{"formula": "GeSiCSn", "sg": "R3m", "case": "-1% (0001) biaxial strain", "xc": "PET-OMat-S (machine-learned potential)", "volume [Å³/atom]": 18.7}
{"formula": "AlBSb2", "sg": "Amm2", "xc": "rVV10", "formation energy [eV/atom]": 0.66}
{"formula": "Sn2Re2S7Se", "sg": "P3m1", "xc": "optB88-vdW", "remark": "doubtful: it includes the strain energy of another functional's geometry", "formation energy [eV/atom]": -0.26}
{"formula": "BaMn3Sn6", "sg": "Cmcm", "xc": "GGA-PBE", "largest spin moment on one atom [μB]": 2.580}
{"formula": "ordered SnS0.5Se1.5", "sg": "P3m1", "xc": "PBE+D3(BJ)", "lattice constant a [Å]": 3.793, "lattice constant c [Å]": 11.89, "density [g/cm³]": 5.678, "mean distance to the nearest neighbour [Å]": 2.683, "shortest distance from Sn to its first shell of neighbours [Å]": 2.623, "longest distance from Sn to its first shell of neighbours [Å]": 2.717}
{"formula": "HfZrCN", "sg": "P2/m", "case": "-0.5% uniaxial strain along [001]", "xc": "optB86b-vdW", "volume [Å³/atom]": 12.2}
{"formula": "CoSi2", "sg": "I4/mmm", "xc": "r²SCAN", "remark": "doubtful: it includes the strain energy of another functional's geometry", "formation energy [eV/atom]": 0.01, "experimental value": "CoSi2 (Fm-3m): formation enthalpy = -0.356 eV/atom (298 K)"}
{"formula": "alpha-zirconium monosilicide", "case": "-0.75% (010) biaxial strain", "xc": "GGA-PBE", "density of states within about 0.2 eV of the Fermi level [states/eV per atom]": 0.262, "energy relative to the unstrained cell [meV/atom]": 1.686, "mean in-plane stress, positive in tension [GPa]": -2.094}
{"formula": "AgCu3Ni2Sn2", "sg": "Amm2", "case": "-1.5% (010) biaxial strain", "xc": "r²SCAN", "density of states within about 0.2 eV of the Fermi level [states/eV per atom]": 0.431}
{"formula": "ordered Ga0.5Al0.5Bi", "sg": "R3m", "xc": "r²SCAN", "remark": "doubtful", "density of states within about 0.2 eV of the Fermi level [states/eV per atom]": 0.029}
{"formula": "monoclinic HfO2", "sg": "P21/c", "xc": "WC", "mean electron effective mass [m_e]": 1.27}
{"formula": "BaSrBi2Sb2", "sg": "Cm", "xc": "PET-OMAD-S (machine-learned potential)", "remark": "without LO-TO splitting", "highest zone-center phonon frequency [cm-1]": 122}
{"formula": "MgCdZnO3", "sg": "Cm", "xc": "GGA-PBEsol", "remark": "doubtful", "hole mass (harmonic mean over directions) [m_e]": 0.593}
{"formula": "Sr2HgB2O6", "sg": "R-3m", "case": "(0001)-plane biaxial strain: -3%, cell clamped out of plane", "xc": "r²SCAN", "mean distance to the nearest neighbour [Å]": 1.681, "shortest distance from B to its first shell of neighbours [Å]": 1.370, "longest distance from B to its first shell of neighbours [Å]": 1.370}
{"formula": "Ba2MnHgS4", "sg": "P4/mmm", "xc": "HSE", "net magnetic moment [μB/atom]": 0.61}
{"formula": "La3Ti2N3O4", "sg": "I-4m2", "xc": "GGA-PBE", "remark": "doubtful: it includes the strain energy of another functional's geometry", "formation energy [eV/atom]": -2.50}
{"formula": "rock-salt ZrN", "sg": "Fm-3m", "xc": "AM05", "elastic constant C44 [GPa]": 125.1, "Poisson's ratio (Hill average)": 0.247, "longitudinal speed of sound in a polycrystal [km/s]": 8.103, "transverse speed of sound in a polycrystal [km/s]": 4.694, "elastic Debye temperature [K]": 681.8, "experimental value": "C44 = 138 GPa (295 K, neutron scattering), Poisson's ratio = 0.22 (sound velocity), Debye temperature = 515 K (B1, calorimetric, computed per mole of metal atoms, not per mole of all atoms, low-temperature specific heat)"}
{"formula": "lithium tellurite (Li2TeO3)", "sg": "Cc", "case": "-1% (100) biaxial strain", "xc": "DFT-LDA", "mean electron effective mass [m_e]": 1.06}
{"formula": "AlB5N6", "sg": "P-62m", "xc": "DFT-LDA", "remark": "doubtful: it includes the strain energy of another functional's geometry", "formation energy [eV/atom]": -1.37}
{"formula": "HfZr2SnO8", "sg": "Amm2", "case": "+0.5% (010) biaxial strain", "xc": "CHGNet 0.3.0 (machine-learned potential)", "volume [Å³/atom]": 11.7}
{"formula": "MnFePtNi", "sg": "Cmmm", "xc": "GGA-PBEsol", "lattice constant b [Å]": 10.40, "lattice constant c [Å]": 2.657, "density [g/cm³]": 12.18, "mean distance to the nearest neighbour [Å]": 2.528}
{"formula": "Sr2TaSnO6", "sg": "C2/m", "xc": "GGA-PBE", "volume [Å³/atom]": 14.4}
{"formula": "TiMoS4", "sg": "P-6m2", "case": "in the unit cell of ZrMoS4", "xc": "PBE+D3(BJ)", "remark": "doubtful", "density of states within about 0.2 eV of the Fermi level [states/eV per atom]": 0.245}
{"formula": "Sn3S4Se2", "sg": "P3m1", "xc": "PET-MAD-S 1.6+D3(BJ) (machine-learned potential)", "bulk modulus [GPa]": 39}